Calculated properties

We ran hybrid DFT (HSE06) on SrZn5 in F-43m, #216 (in the SrAg5 lattice) and found that its average DOS within approximately ±0.2 eV of the Fermi level is 0.418 states/eV per atom, its elastic modulus C11 is 17.91 GPa, its elastic modulus C12 is 31.09 GPa and its elastic modulus C44 is -2.26 GPa.

We ran hybrid DFT (HSE06) on Ti2Co2Al in Immm, #71 and found that its volume per atom is 13 Å³/atom.

When Ir7Ni5 in Pmm2, #25 (in the Co7Ni5 lattice) is calculated with HSE12s, the calculated band gap E_g is 0.0 eV.

We ran hybrid DFT (HSE06) on CsIBr6 in P-1, #2 (input structure in space group P-1) (remark: doubtful: it relaxed to a cell whose proportions differ from the given one's by over 8%) and found that its calculated minimum direct energy gap is 3.125 eV.

We ran PBEsol+DMFT on ferrous tungstate (FeWO4) in P-1, #2 (in the CuWO4 lattice) and found that its largest persistent d-electron local moment in the paramagnet is 3.801 Bohr magnetons and its largest instantaneous d-electron local moment is 3.832 Bohr magnetons.

We ran TASK on Ag3AsS4 in Pmn21 (remark: doubtful) and found that its directionally averaged hole effective mass (harmonic mean) is 1.005 m_0.

We ran DFT (PBEsol) on SnZnGe2O6 in R3, #146 (R3-ordered, unlike-pair fraction 42%) and found that its E_rel (reference: R3 ordering, 100% unlike pairs) is -175.2 meV per atom.

We ran PBEsol+SOC on LaPtAs in I41md and found that its average DOS within approximately ±0.2 eV of the Fermi level is 0.495 states/eV per atom.

We ran DFT (r2SCAN) on Ga3Al2N3P2 in Cm, #8 and found that its formation energy from the elements is -0.7 eV/atom.

When Zn6SSe4Te in P3m1 is calculated with DFT (PBEsol), the volume per atom is 23 Å³/atom.

When B1 cadmium(II) selenide is calculated with r2SCAN+D3(BJ), the formation energy from the elements is -0.7 eV/atom. In experiments on CdSe (P63mc), the formation enthalpy is -143 kJ/mol (298 K, experimental value quoted from handbooks).

We ran hybrid DFT (HSE06) on Fr2AsOF5 in I4mm, #107 (under 4.5 GPa pressure) and found that its CBM effective mass is 0.59 m_0.

When LiTiCoSn in F-43m, #216 (in the LiTiRhSn lattice) is calculated with DFT (PBEsol), the calculated band gap E_g is 0.9 eV.

We ran hybrid DFT (HSE06) on FePt3Cd2 in P4/mmm, #123 and found that its average DOS within approximately ±0.2 eV of the Fermi level is 0.262 states/eV per atom, its spin polarization around the Fermi energy is -26.83 %, its Hill shear modulus is 56.03 GPa, its Young's modulus (Voigt–Reuss–Hill average) is 150.9 GPa, its elastic modulus C11 is 237.9 GPa and its elastic modulus C12 is 108.2 GPa.

We ran WC on hafnium(IV) telluride (HfTe2) in P63mc, #186 (-1.6% (0001) biaxial strain) and found that its calculated band gap E_g is 0.0 eV.

When HfVO4 in I41md, #109 (uniaxial [100] strain of +1.5%, laterally clamped) is calculated with DFT (PBEsol), the calculated band gap E_g is 0.0 eV.